Compound & Case & Method & Volume [Å³ per atom] & experimental value \\
\hline
theta-Al$_2$O$_3$ & +3% biaxial strain parallel to (001) & DFT (PBEsol) & 10 & unstrained Al2O3 (C2/m): volume 9.37 Å³/atom (diffraction) \\